Formula & Symmetry & Functional & HSE06 main Raman peak position in the region above 50 cm⁻¹ [cm⁻¹] & HSE06 Raman efficiency of the most intense line above 50 cm⁻¹ [10⁻⁹ per cm and steradian] & HSE06 Raman efficiency summed over all non-longitudinal modes above 50 cm⁻¹ [10⁻⁹ per cm and steradian] & Fraction of the total integrated Raman intensity in the strongest peak (HSE06) [%] & Highest Γ-point phonon frequency without LO–TO splitting (HSE06) [cm⁻¹] & experiment \\
\hline
delafossite FeCuO2 & R-3m & DFT-HSE06 & 697 & 984.4 & 1284.1 & 77 & 697 & highest zone-centre phonon 692 cm⁻¹ (delafossite 3R rhombohedral, single crystal, 300 K, polarized micro-Raman) \\
ZnTe & - & DFT-HSE06 & 174 & 5.0 & 5.0 & 100 & 174 & highest zone-centre phonon 177 cm⁻¹ (zinc blende, single crystal, 300 K, off-resonance Raman) \\